## Hf3ZrSe8 (space group C2/m)
PET-OMAD-S+D3(BJ) (machine-learned potential) results
volume: 23 Å³/atom

## Sc4Au3In (space group R-3m), at 3 GPa
HSE06 results
lowest optical phonon at the zone centre (negative if imaginary): 24.28 cm⁻¹

## GdCoSi<sub>3</sub> (space group No. 42)
PBEsol results
computed band gap: 0.0 eV

## AgCdAsS<sub>4</sub> (space group No. 82)
PBEsol results
remark: doubtful
mean electronic relative permittivity: 8.415
long-wavelength refractive index (mean over directions): 2.901

## MnF<sub>3</sub> (space group No. 221)
PBEsol results
volume: 14 Å³/atom
lab value: MnF3 (C2/c): volume = 12.55 Å³/atom (diffraction)

## Lu<sub>2</sub>N (space group No. 164)
r2SCAN+rVV10 results
volume: 19 Å³/atom

## Rb2AsPSe6 (space group Imm2)
HSE06 results
volume: 34 Å³/atom

## L21 MnRu<sub>2</sub>Sb
HSE06 results
net moment: 1.1 μB/atom

## Sc<sub>2</sub>Al (space group No. 139)
r²SCAN results
energy of formation: -0.3 eV/atom

## Cd<sub>2</sub>Zn<sub>3</sub>S<sub>2</sub>Se<sub>3</sub> (space group No. 44), (001) biaxial strain, ε = +0.5%
RS-DDH results
computed band gap: 2.1 eV

## Cu2InGaSe2Te2 (space group C2), -3% biaxial strain in the (001) plane
HSE06 results
computed band gap: 0.9 eV

## Rh4NiRuAl6 (space group I4/mmm)
r²SCAN results
energy of formation: -1.0 eV/atom